Computed values

With rVV10, we obtain for Ga2B2N3As [Pmm2, orthorhombic] (P = 3 GPa) an electron effective mass of 0.24 m0.
With SevenNet-0 (machine-learned potential), we obtain for rutile SnO2 [P42/mnm] (-2% biaxial strain in the (110) plane) a frequency of the lowest Γ-point optical mode (negative values denote imaginary frequencies) of 83.84 cm-1.
With DFT (PBEsol), we obtain for AuSb3 [I4/mmm, tetragonal] an average volume per atom of 24 Å³ per atom. As measured, AuSb3 (Im-3m) has a volume of 28.09 Å³/atom (diffraction).
With DFT (PBE), we obtain for GaP (gallium phosphide) [P63mc, hexagonal] (keeping the GaAs lattice) (remark: doubtful) a static dielectric constant κ of 16. Experiment gives unstrained GaP (zincblende, F-43m) a static permittivity of 11.1 (300 K).
Calculations on ZrLi2TeO6 [R3, rhombohedral] with PBE+rVV10L (remark: doubtful) yield a m_h* (harmonic average over directions) of 2.507 m0.
With DFT (PBE), we obtain for Rb4P3Br3 [Cm] (on the lattice of K4P3Br3) a calculated bandgap of 1.8 eV.
With DFT (PBEsol), we obtain for GaIn3N2As2 [P-4m2, tetragonal] (under biaxial strain of +1% in the (100) plane) a density of states N(E) averaged over approximately E_F ± 0.4 eV of 0.184 states/eV per atom, a strain energy of 0.557 meV per atom and a mean biaxial stress (tension positive) of 0.752 GPa.
With HSE06@PBE, we obtain for InP (indium phosphide) [R-3m, rhombohedral] a calculated bandgap of 1.1 eV. Experiment gives InP (phase not stated) a band gap of 1.4 eV (at 0 or 4 K).
Calculations on wurtzite CdTe [P63mc] with rev-vdW-DF2 yield an arithmetic mean of the Voigt and Reuss shear moduli of 12.13 GPa, a Young's modulus (Voigt–Reuss–Hill average) of 32.87 GPa, a c11 of 54.75 GPa, a c12 of 31.63 GPa and a c13 of 25.20 GPa. As measured, CdTe (F-43m) has a shear modulus of 14.2 GPa and a Young's modulus of 38.4 GPa.
Calculations on NbTaTi2Si4 [Pmmm] with rev-vdW-DF2 yield an average volume per atom of 15 Å³ per atom.
Calculations on CuO [P42/mmc] (+3% biaxial strain in the (001) plane) with DFT-LDA yield an average volume per atom of 11 Å³ per atom. As measured, unstrained CuO (C2/c) has a volume of 10.13 Å³/atom (diffraction).
With LDA (VWN), we obtain for CrSe2 (chromium diselenide) [Pa-3, cubic] a net spin moment of 0.7 μ_B/atom.
Calculations on BaCO3 [C2/m] with DFT (PBEsol) yield a total-energy difference E − E_P63/mmc of -60.87 meV per atom.
With DFT-LDA, we obtain for MoNbO5 [Amm2, orthorhombic] (under biaxial strain of +2.4% in the (001) plane) a density of states N(E) averaged over approximately E_F ± 0.2 eV of 0.438 states/eV per atom, a spin polarization near the Fermi level of 17.00 % and a highest spin magnetic moment among all atomic sites of 0.266 μ_B.
With PBE0@PBE, we obtain for Ga4TeSe2S [P3m1, trigonal] (keeping the Al4TeSe2S lattice) a calculated minimum direct energy gap of 1.648 eV.
With DFT-LDA, we obtain for Ge4N4OS [Cm, monoclinic] an average volume per atom of 14 Å³ per atom.
Calculations on Ni2Co2GeSi3 [Pm, monoclinic] (+2% [001] uniaxial strain) with MACE-MPA-0 (machine-learned potential) yield a strain energy of 2.001 meV per atom and a stress along the uniaxial loading direction (positive for tension) of 2.584 GPa.
With MACE-MPA-0 (machine-learned potential), we obtain for Al2YN3 [Cmcm, orthorhombic] a frequency of the lowest Γ-point optical mode (negative values denote imaginary frequencies) of -328.0 cm-1.
With GFN1-xTB (tight binding), we obtain for Ga4SbAs3 [P-43m, cubic] an average volume per atom of 25 Å³ per atom.
With MACE-MPA-0 (machine-learned potential), we obtain for Lu4Sb2O [I4/mmm, tetragonal] (remark: doubtful: it relaxed to a cell whose proportions differ from the given one's by over 8%) an incompressibility of 78 GPa.
With PBE+D3, we obtain for CuI (copper(I) iodide) [P3m1, trigonal] (under biaxial strain of -1% in the (0001) plane) an electron effective mass of 0.23 m0. When unstrained CuI (F-43m) is measured, the electron mass is 0.33 m_e (weighted average over directions).
Calculations on delta-MoN [P63mc] with MS2 yield a calculated bandgap of 0.0 eV. In the lab, it shows a band gap of 0 eV (a metal, no gap).
Calculations on zinc-blende aluminum phosphide (under biaxial strain of +0.5% in the (110) plane) with MACE-MPA-0 (machine-learned potential) yield a strain energy of 0.597 meV per atom and a mean biaxial stress (tension positive) of 0.923 GPa.
Calculations on Al2Y3 [P42/mnm, tetragonal] with DFT (r2SCAN) yield an average volume per atom of 26 Å³ per atom.